Computed values

[HSE06 hybrid DFT] rhombohedral AgSbS₃ [R3̄, No. 148]: ε_∞ = 8.39, refractive index = 2.90, optical anisotropy Δn = 0.609, sub-bandgap reflectance = 0.237, electronic contribution to the polarizability = 18.6 Å³ per formula unit
[r2SCAN meta-GGA] CaSn2O4 [Imma]: ε_∞ = 4.75, phonon contribution to the static permittivity = 9.88, refractive index = 2.18, optical anisotropy Δn = 0.067, sub-bandgap reflectance = 0.138, electronic contribution to the polarizability = 14.3 Å³ per formula unit
[r2SCAN+U and HSE06] rhombohedral CoSr₄O₆ [R3̄c, No. 167]: ε_∞ = 4.41, phonon contribution to the static permittivity = 11.1, refractive index = 2.10, optical anisotropy Δn = 0.045, sub-bandgap reflectance = 0.126, electronic contribution to the polarizability = 19.9 Å³ per formula unit
[r2SCAN+U and PBEsol+U] SrCaMn2O6 [I-42m] (remark: has imaginary modes): ε_∞ = 10.2, refractive index = 3.19, optical anisotropy Δn = 0.050, sub-bandgap reflectance = 0.273, electronic contribution to the polarizability = 19.2 Å³ per formula unit, highest polar longitudinal optical phonon frequency = 702 cm^-1
[HSE06 hybrid DFT] rhombohedral ZrAg₂TeO₆ [R3̄, No. 148]: ε_∞ = 4.48, refractive index = 2.12, optical anisotropy Δn = 0.023, sub-bandgap reflectance = 0.128, electronic contribution to the polarizability = 15.8 Å³ per formula unit
[r2SCAN meta-GGA] monoclinic PaCs₂F₇ [C2/c, No. 15]: ε_∞ = 2.49, phonon contribution to the static permittivity = 8.36, refractive index = 1.58, optical anisotropy Δn = 0.009, sub-bandgap reflectance = 0.050, electronic contribution to the polarizability = 14.7 Å³ per formula unit
[HSE06 hybrid DFT] orthorhombic TaHo₃O₇ [C222₁, No. 20]: ε_∞ = 3.98, refractive index = 1.99, optical anisotropy Δn = 0.042, sub-bandgap reflectance = 0.110, electronic contribution to the polarizability = 17.1 Å³ per formula unit
[r2SCAN meta-GGA] monoclinic Au₂B₂Se₃S [C2, No. 5] (remark: has imaginary modes): ε_∞ = 10.4, refractive index = 3.22, optical anisotropy Δn = 0.230, sub-bandgap reflectance = 0.277, electronic contribution to the polarizability = 26.2 Å³ per formula unit, highest polar longitudinal optical phonon frequency = 606 cm^-1
[HSE06 hybrid DFT] rhombohedral K₂ZrI₆O₁₈ [R3̄, No. 148]: ε_∞ = 3.59, refractive index = 1.90, optical anisotropy Δn = 0.012, sub-bandgap reflectance = 0.096, electronic contribution to the polarizability = 48.1 Å³ per formula unit
[HSE06 hybrid DFT] orthorhombic Fe₂Sr₃O₅ [Immm, No. 71]: ε_∞ = 4.39, refractive index = 2.09, optical anisotropy Δn = 0.213, sub-bandgap reflectance = 0.125, electronic contribution to the polarizability = 18.4 Å³ per formula unit
[HSE06 hybrid DFT] orthorhombic ZrMnTlF₇ [Cmcm, No. 63]: ε_∞ = 2.52, refractive index = 1.59, optical anisotropy Δn = 0.019, sub-bandgap reflectance = 0.051, electronic contribution to the polarizability = 12.2 Å³ per formula unit
[r2SCAN meta-GGA] IrSiTe [P21/c]: ε_∞ = 16.6, phonon contribution to the static permittivity = 5.57, refractive index = 4.07, optical anisotropy Δn = 0.348, sub-bandgap reflectance = 0.367, electronic contribution to the polarizability = 11.7 Å³ per formula unit
[r2SCAN and r2SCAN+rVV10] triclinic Nb₂Se₉ [P1̄, No. 2]: ε_∞ = 8.49, phonon contribution to the static permittivity = 4.18, refractive index = 2.91, optical anisotropy Δn = 0.659, sub-bandgap reflectance = 0.239, electronic contribution to the polarizability = 48.7 Å³ per formula unit
[r2SCAN and r2SCAN+rVV10] defect chalcopyrite mercury gallium selenide: ε_∞ = 7.60, phonon contribution to the static permittivity = 4.69, refractive index = 2.76, optical anisotropy Δn = 0.063, sub-bandgap reflectance = 0.219, electronic contribution to the polarizability = 29.3 Å³ per formula unit
[HSE06 hybrid DFT] Cs3OCl [Pnma]: ε_∞ = 3.00, refractive index = 1.73, optical anisotropy Δn = 0.021, sub-bandgap reflectance = 0.072, electronic contribution to the polarizability = 15.9 Å³ per formula unit
[r2SCAN meta-GGA] orthorhombic strontium bismuth tantalate (SrBi₂Ta₂O₉) [Aea2, No. 41] (remark: has imaginary modes): ε_∞ = 5.11, refractive index = 2.26, optical anisotropy Δn = 0.034, sub-bandgap reflectance = 0.149, electronic contribution to the polarizability = 26.9 Å³ per formula unit, highest polar longitudinal optical phonon frequency = 937 cm^-1; vs measured: SrBi2Ta2O9 (Cmc21): electronic permittivity = 5.3, refractive index = 2.25 (film, at 1064 nm)
[r2SCAN meta-GGA] hexagonal GaBa₃N₃ [P6₃/m, No. 176]: ε_∞ = 6.81, phonon contribution to the static permittivity = 12.2, refractive index = 2.61, optical anisotropy Δn = 0.549, sub-bandgap reflectance = 0.199, electronic contribution to the polarizability = 25.2 Å³ per formula unit
[r2SCAN meta-GGA] tetragonal U₂Na₂SiO₈F₂ [I4₁/amd, No. 141]: ε_∞ = 2.98, phonon contribution to the static permittivity = 6.60, refractive index = 1.73, optical anisotropy Δn = 0.060, sub-bandgap reflectance = 0.071, electronic contribution to the polarizability = 21.2 Å³ per formula unit
[HSE06 hybrid DFT] monoclinic SiPN₃ [P2₁, No. 4]: ε_∞ = 3.84, refractive index = 1.96, optical anisotropy Δn = 0.114, sub-bandgap reflectance = 0.105, electronic contribution to the polarizability = 6.50 Å³ per formula unit
[HSE06 hybrid DFT] rhombohedral TiIn₂MnO₆ [R3, No. 146]: ε_∞ = 4.63, refractive index = 2.15, optical anisotropy Δn = 0.081, sub-bandgap reflectance = 0.133, electronic contribution to the polarizability = 15.5 Å³ per formula unit
[HSE06 hybrid DFT] Ba(AsF6)F [P-1]: ε_∞ = 2.14, refractive index = 1.46, optical anisotropy Δn = 0.028, sub-bandgap reflectance = 0.036, electronic contribution to the polarizability = 8.33 Å³ per formula unit
[HSE06 hybrid DFT] trigonal rubidium indium molybdate (RbInMo₂O₈) [P3̄m1, No. 164]: ε_∞ = 2.79, refractive index = 1.67, optical anisotropy Δn = 0.050, sub-bandgap reflectance = 0.063, electronic contribution to the polarizability = 20.1 Å³ per formula unit
[r2SCAN meta-GGA] monoclinic dysprosium tantalate (DyTaO₄) [C2/c, No. 15]: ε_∞ = 4.31, phonon contribution to the static permittivity = 14.3, refractive index = 2.08, optical anisotropy Δn = 0.117, sub-bandgap reflectance = 0.123, electronic contribution to the polarizability = 9.18 Å³ per formula unit; vs measured: DyTaO4 (M'-type fergusonite, P2/a, P2/c): electronic permittivity = 4.66 (ceramic, 300 K, infrared reflectivity fit)
[HSE06 hybrid DFT] tetragonal AuAg₅F₈ [I4̄, No. 82]: ε_∞ = 3.46, refractive index = 1.86, optical anisotropy Δn = 0.139, sub-bandgap reflectance = 0.090, electronic contribution to the polarizability = 21.1 Å³ per formula unit
[r2SCAN and r2SCAN+rVV10] Ba2ZnSbAs [P21/m]: ε_∞ = 9.73, phonon contribution to the static permittivity = 9.03, refractive index = 3.12, optical anisotropy Δn = 0.734, sub-bandgap reflectance = 0.265, electronic contribution to the polarizability = 30.7 Å³ per formula unit
[r2SCAN and HSE06] Ca11Mn2N10 [Cm]: ε_∞ = 5.08, phonon contribution to the static permittivity = 13.6, refractive index = 2.25, optical anisotropy Δn = 0.232, sub-bandgap reflectance = 0.149, electronic contribution to the polarizability = 55.6 Å³ per formula unit
[HSE06 hybrid DFT] triclinic AlInCu₂Se₃S [P1, No. 1]: ε_∞ = 6.85, refractive index = 2.62, optical anisotropy Δn = 0.030, sub-bandgap reflectance = 0.200, electronic contribution to the polarizability = 28.0 Å³ per formula unit
[r2SCAN meta-GGA] NaPO3NH3 [P63]: ε_∞ = 2.41, phonon contribution to the static permittivity = 2.80, refractive index = 1.55, optical anisotropy Δn = 0.035, sub-bandgap reflectance = 0.047, electronic contribution to the polarizability = 6.54 Å³ per formula unit
[HSE06 hybrid DFT] triclinic LiH₂C₅O₄ [P1̄, No. 2]: ε_∞ = 2.60, refractive index = 1.61, optical anisotropy Δn = 0.332, sub-bandgap reflectance = 0.055, electronic contribution to the polarizability = 10.5 Å³ per formula unit
[HSE06 hybrid DFT] monazite-type thorium silicate: ε_∞ = 3.62, refractive index = 1.90, optical anisotropy Δn = 0.021, sub-bandgap reflectance = 0.097, electronic contribution to the polarizability = 8.30 Å³ per formula unit; vs measured: refractive index = 1.9 (huttonite (monazite type), single crystal, at 589 nm, mean index, natural mineral)
[r2SCAN and r2SCAN+rVV10] LiY(BH4)4 [P-42m]: ε_∞ = 2.52, phonon contribution to the static permittivity = 1.51, refractive index = 1.59, optical anisotropy Δn = 0.073, sub-bandgap reflectance = 0.052, electronic contribution to the polarizability = 16.7 Å³ per formula unit
[r2SCAN meta-GGA] tetragonal PdRuZr₂Sb₂ [I4̄2d, No. 122]: ε_∞ = 16.6, phonon contribution to the static permittivity = 7.55, refractive index = 4.07, optical anisotropy Δn = 0.024, sub-bandgap reflectance = 0.367, electronic contribution to the polarizability = 25.4 Å³ per formula unit